Computed values

| compound | symmetry | case | theory | remark | result | expt. |
|---|---|---|---|---|---|---|
| Mg1 Rh2 Se4 | Fd-3m | (311) face | r²SCAN+rVV10 | may be polar | specific surface energy 1.05 J m-2 | - |
| Ni3 O4 | Cmmm | double counting: following, bands: r2scan, kelvin: 600, wavelength: 633 | r²SCAN+DMFT at 600 K with no U on the anions | as a metal, which may be false | paramagnetic band gap in the DMFT optical calculation 0.0 eV; DMFT-calculated reflectivity R at λ = 633 nm 26 % | - |
| Ac1 Be2 O5 Sm1 | C2 | - | DFT-r2SCAN | without LO-TO splitting | highest Γ-point phonon frequency 866 cm^-1 | - |
| copper aluminum sulfide | I-42d | - | DFT-HSE06 | - | calculated Eg (direct) 2.89 eV; ρ 3.29 g/cm³; decomposition energy ΔEd (compound minus competing phases) 60 meV/atom | CuAlS2 (chalcopyrite, I-42d): band gap 3.49 eV (direct), density 3.47 g/cm³ |
| Mg1 N4 Nb3 | P63/mmc | - | a learned potential, on a structure that the potential relaxed and DFT didn't | - | volume after relaxation with a machine-learning interatomic potential instead of DFT 10.44 A^3/atom; MLFF formation energy E_form of the MLFF-optimised structure without DFT re-optimisation -1.228 eV per atom; energy relative to competing phases from a machine-learning potential, on a geometry optimized with the potential but not with DFT 69 meV/atom | - |
| zinc-blende SnSi | - | - | QSGW with the vertex | - | quasiparticle band gap from QSGW including vertex corrections 1.13 eV; smallest direct gap in vertex-corrected quasiparticle self-consistent GW 1.32 eV | - |
| O4 Te1 Zn1 | Cmmm | - | DFT-r2SCAN | - | ΔHf -1.25 eV per atom | - |
| Cu1 N4 Sc6 | I4/mmm | (001) face | DFT-r2SCAN | - | specific surface energy 1.26 J m-2 | - |
| Cu1 Pd3 Zn5 | P-31m | - | DFT-r2SCAN | - | ΔHf -0.40 eV per atom | - |
| wurtzite boron nitride | - | carriers: holes | full matrix elements in PBEsol, on HSE06's bands | - | hole mobility μh (full matrix elements) 540 cm2/V·s | - |
| Al4 As2 S3 | Cmc21 | start: r²SCAN, carriers: electrons | G₀W₀@r²SCAN, with spin-orbit coupling where it matters, at 300 K | - | conduction-band density of states mass from G₀W₀ 1.92 m_0 | - |
| B2 Hf2 Sn1 | R-3m | - | DFT-r2SCAN | - | room-temperature resistivity 13.8 micro-ohm cm | - |
| Al1 Cu3 In2 O6 | C2/m | - | DFT-HSE06 | - | calculated band gap 2.12 eV | - |
| Cu2 Ga8 Na1 | I4/mmm | - | r²SCAN, from the Fermi surface | - | mean plasma frequency 6.08 eV | - |
| Ga1 Ni3 Te2 | R3m | - | phonons alone in r²SCAN, at 300 K | - | electronic mean free path ℓ at room temperature calculated with r²SCAN 7.2 nm | - |
| B11 Si3 | Cm | - | DFT-r2SCAN | - | ΔHf -0.01 eV per atom | - |
| lead titanium oxide | Cmc21 | - | DFT-HSE06 | - | atomic volume 16.9 A^3/atom | PbTiO3 (P4mm): volume 12.67 Å³/atom (158 K, diffraction) |
| O6 Ta1 Ti1 V1 | P-421m | - | HSE06, on the structure from r²SCAN | - | high-frequency dielectric constant ε∞ 5.49 | - |
| As1 Ga1 K1 Sb3 | Pnma | - | r²SCAN+rVV10 | - | ρ 5.05 g/cm³; atomization energy per atom 2.91 eV per atom | - |
| zirconium dichloride | P63/mmc | - | optB86b-vdW | - | atomic volume 21.3 A^3/atom | ZrCl2 (R3m): volume 21.33 Å³/atom (diffraction) |
| Ba2 Ir1 O6 Pt1 | P-3m1 | - | DFT-PBEsol | - | ΔHf -1.59 eV per atom | - |
| Li2TiS3 | C2/m | - | DFT-HSE06 | - | n-type Fermi surface complexity factor Nv*K* from HSE06 2; HSE06 electron effective mass along the lightest direction 0.45 m_0; maximum eigenvalue of the electron effective mass tensor at the HSE06 level 6.49 m_0; smallest HSE06-calculated vertical energy difference between the electron band and the next band near the CB edge 0.28 eV; assured electron Fermi-surface complexity factor Nv*K* at the HSE06 level 2; assured HSE06 electron DOS effective mass 1.52 m_0 | - |
| Ca3 Ge4 La1 | Pmm2 | - | DFT-r2SCAN | - | atomic volume 25.2 A^3/atom | - |
| (PH4)Cl·3HF | P1 | wavelength: 1064 | at 1064 nm, r²SCAN carried to HSE06's gap by Miller's rule | - | maximum phase-matched d_eff at 1064 nm 1.76 pm/V; phase-matched second-harmonic figure of merit d_eff²/n³ at a fundamental wavelength of 1064 nm 0.98 pm²/V²; Kurtz–Perry effective NLO coefficient dKP at a fundamental wavelength of 1064 nm 1.29 pm/V; largest nonlinear optical coefficient d at 1064 nm with all waves polarised in the same direction 2.28 pm/V | - |
| Cs3 S1 Te3 V1 | Pnma | - | DFT-HSE06 | - | calculated Eg (direct) 1.75 eV | - |
| Au1 Cu6 Pt1 | Fm-3m | spin-orbit: if heavy | the Boltzmann equation for a metal (on r²SCAN's electron-phonon coupling, with PBEsol's spin-orbit correction) | - | intrinsic (phonon-limited) resistivity ρe-ph at room temperature (r²SCAN plus SOC correction, if any) 3.11 micro-ohm cm; r2SCAN electron-phonon resistivity at room temperature in the lowest-resistivity direction, including any SOC correction 3.11 micro-ohm cm; resistivity anisotropy ρ_max/ρ_min (r2SCAN, with any spin-orbit correction) 1.00; electron mean free path λ at room temperature (r2SCAN, with any SOC correction) 42.1 nm; Drude relaxation time at room temperature 43.1 fs; r2SCAN square-wire resistivity ρ (w = 8 nm, T = 300 K, any SOC correction included) 18.0 micro-ohm cm | - |
| C2 Mo3 | Fddd | - | r²SCAN with the coupling to phonons | - | Sommerfeld constant γ from r2SCAN 12.76 mJ/(mol K²) | - |
| Ba2 N2 Zn1 | I4/mmm | - | DFT-r2SCAN | - | ΔHf -0.61 eV per atom | - |
| Al1 Ga1 N2 | R3m | temperature: 300, grain: 20 | DFT-r2SCAN | - | κL along the highest-κ direction at room temperature (r2SCAN, BTE) 169.63 W/m·K; isotope-pure κph at room temperature, averaged over directions (BTE, r2SCAN) 164.53 W/m·K; four-phonon scattering rate of heat-carrying phonons normalized to their total rate at room temperature (Boltzmann equation, r2SCAN functional) 2.2 %; thermal-conductivity-weighted median phonon mean free path at room temperature from r2SCAN BTE calculations 245.4 nm; κL along a at room temperature (BTE, r2SCAN) 169.63 W/m·K; phonon thermal conductivity along b at room temperature from r²SCAN Boltzmann transport calculations 169.63 W/m·K | - |
| Sr2HfTe4 | Pbam | - | r²SCAN+rVV10 | - | shear modulus 20 GPa; elastic modulus 50 GPa | - |
| Cd7 In3 Rb3 Sb13 Tl1 | Cm | temperature: 300 | r²SCAN+rVV10 | - | lattice contribution to the c-axis thermal conductivity at room temperature from Boltzmann transport theory at the r2SCAN level 0.34 W/m·K | - |
| tin(II) selenide | R3m | (01-12) face | r²SCAN+rVV10 | - | specific surface energy 0.32 J m-2 | - |